Lattice constant a, by material and method

### KCd13 (Fm-3c)
| source | value | notes |
|---|---|---|
| GGA-PBEsol | 13.65 Å | calculated |
| experiment | 13.78 Å | NaZn13 type (D2_3) |
| experiment | 13.803 Å | X-ray powder diffraction |
| experiment | 13.81 Å | cF112 |

### Sr2TcO4 (I4/mmm)
| source | value | notes |
|---|---|---|
| r²SCAN | 3.85 Å | calculated |
| experiment | 3.902 Å | X-ray powder diffraction |

### Heusler CeAg2In
| source | value | notes |
|---|---|---|
| GGA-PBEsol | 6.994 Å | calculated |
| experiment | 7.108 Å | L21 type (Heusler) |

### YAu2Si2 (I4/mmm)
| source | value | notes |
|---|---|---|
| GGA-PBEsol | 4.209 Å | calculated |
| r²SCAN | 4.248 Å | calculated |
| GGA-PBE | 4.268 Å | calculated |
| experiment | 4.23 Å | ThCr2Si2 type, X-ray powder diffraction |

### CaHI (P4/nmm)
| source | value | notes |
|---|---|---|
| HSE06+D3 | 3.994 Å | calculated |
| experiment | 4.071 Å | diffraction |
| experiment | 4.024 Å | powder, Guinier X-ray diffraction |
| experiment | 4.063 Å | PbFCl type |

### Li2MoO4 (Fd-3m)
| source | value | notes |
|---|---|---|
| HSE06 | 8.433 Å | calculated |
| GGA-PBEsol | 8.395 Å | calculated |
| experiment | 8.434 Å | spinel, high-temperature phase, phenakite type under normal conditions |
| experiment | 8.45 Å | powder XRD |

### BaAg2Ge2 (I4/mmm)
| source | value | notes |
|---|---|---|
| r²SCAN | 4.627 Å | calculated |
| GGA-PBEsol | 4.562 Å | calculated |
| experiment | 4.58 Å | diffraction |

### ReGaSi (P4/nmm)
| source | value | notes |
|---|---|---|
| r²SCAN | 3.189 Å | calculated |
| experiment | 3.194 Å | primitive tetragonal, ordered MoSi2-related, single crystal, 300 K, single-crystal X-ray diffraction |